| formula | space group | expt. | theory | result |
|---|---|---|---|---|
| K2CuP | Cmcm | - | DFT (PBEsol) | fraction of the positive thermal expansion canceled by negative-Grüneisen modes at 300 K (PBEsol) 0.0 %; adiabatic dT/dP at T = 300 K (DFT-PBEsol) 17.1 K/GPa |
| orthorhombic TlZnMoO5H | Pna2_1 | - | r2SCAN+rVV10 | mass density 5.76 g/cc; E_compound − E_competing phases 46 meV atom⁻¹; cohesive energy 4.61 eV atom⁻¹ |
| trigonal Nb2SeSCl2 | P3m1 | - | r2SCAN+D4 | mass density 4.97 g/cc; E_compound − E_competing phases 59 meV atom⁻¹ |
| orthorhombic Fe3Mo2S3 (iron molybdenum sulfide) | Imm2 | - | r2SCAN meta-GGA | mass density 6.48 g/cc; E_compound − E_competing phases 560 meV atom⁻¹; cohesive energy 4.25 eV atom⁻¹; DOS at the Fermi level 0.36 per eV per atom |
| rhombohedral Na4CdAs2 (sodium cadmium arsenide) | R-3m | - | HSE06 hybrid DFT | calculated minimum direct band gap 1.20 eV; mass density 2.93 g/cc; E_compound − E_competing phases 13 meV atom⁻¹ |
| AlB2-type scandium diboride | P6/mmm | linear thermal expansion coefficient = 7.1 10⁻⁶/K (293 to 873 K, average over directions) | PBEsol, fully quasi-harmonic | average linear CTE at 300 K from full quasi-harmonic PBEsol calculations 6.0 ppm/°C |
| orthorhombic La2B3N3 | Imm2 | - | r2SCAN meta-GGA | mass density 5.58 g/cc; E_compound − E_competing phases 191 meV atom⁻¹; DOS at the Fermi level 0.22 per eV per atom |
| monoclinic KInS2 (potassium indium sulfide) | C2/c | volume = 27.91 Å³/atom (diffraction) | r2SCAN meta-GGA | volume 28.4 A^3/atom |
| K5HfTe3Cl3 | P21/m | - | r2SCAN, of the electrons alone, at long wavelengths | real part of the refractive index 2.244; linear birefringence 1.034 |
| HI | P-4 | - | r2SCAN+rVV10 | principal EFG component Vzz at I 94.55 10²¹ V/m²; iodine quadrupole asymmetry parameter 0.19; highest ν_NQR(¹²⁷I) 468.3 MHz |
| trigonal Rh2Al2Si (rhodium aluminum silicide) | P-3m1 | - | r2SCAN meta-GGA | total magnetic moment per atom 0.00 μ_B/atom |
| rock salt zirconium monohydride | Fm-3m | - | r2SCAN meta-GGA | total magnetic moment per atom 0.00 μ_B/atom |
| SrCaIr4 | F-43m | - | r2SCAN meta-GGA | largest atom-resolved magnetic moment 0.26 μB; net magnetization 0.10 T; magnitude of the spin polarisation P at the Fermi energy 3 %; min(E_non-FM) − EFM 5 meV per magnetic atom |
| monoclinic VBe2O3F3 | C2 | - | r2SCAN meta-GGA | mass density 2.57 g/cc; E_compound − E_competing phases 10 meV atom⁻¹; cohesive energy 5.64 eV atom⁻¹ |
| cubic Nb13Pt3 intermetallic | Fm-3 | - | r2SCAN meta-GGA | volume 17.6 A^3/atom |
| trigonal LiAgCeCl6 (lithium silver cerium chloride) | P312 | - | HSE06 hybrid DFT | calculated minimum direct band gap 2.06 eV |
| TlZn2SbTe4 | P-3m1 | - | HSE06 hybrid DFT | calculated minimum direct band gap 1.27 eV; calculated band gap with SOC 0.83 eV |
| CoAl2 | Fm-3m | - | isotropic Eliashberg theory in PBEsol | isotropic Eliashberg Tc 0.2 K |
| langbeinite-type Be3Mg2K2F12 | - | - | r2SCAN meta-GGA | mass density 2.65 g/cc; E_compound − E_competing phases 1 meV atom⁻¹; cohesive energy 4.98 eV atom⁻¹ |
| tetragonal AgLuTe2 (silver lutetium telluride) | P-4n2 | - | r2SCAN, of the electrons alone | real part of the refractive index 3.215; linear birefringence 0.065 |
| ThZn2C2 | P-3m1 | - | r2SCAN meta-GGA | bulk modulus B0 152 GPa |
| tetragonal Ti4Mo2CoGe (titanium molybdenum cobalt germanide) | P4/mmm | - | a learned potential, which relaxed it where DFT didn't | average atomic volume at the MLIP-relaxed geometry 14.84 A^3/atom; MLIP formation energy of the MLIP-relaxed structure -0.282 eV atom⁻¹; energy above the hull after geometry optimization with a machine-learning force field alone 80 meV atom⁻¹ |
| tetragonal Ti2Cr2CN3 | I4/mmm | - | r2SCAN meta-GGA | largest atom-resolved magnetic moment 2.19 μB; net magnetization 0.00 T; magnitude of the spin polarisation P at the Fermi energy 0.0 %; min(E_non-FM) − EFM -28.1 meV per magnetic atom |
| monoclinic LiLa2O6P | C2 | - | r2SCAN+rVV10 | total magnetic moment per atom 0.00 μ_B/atom |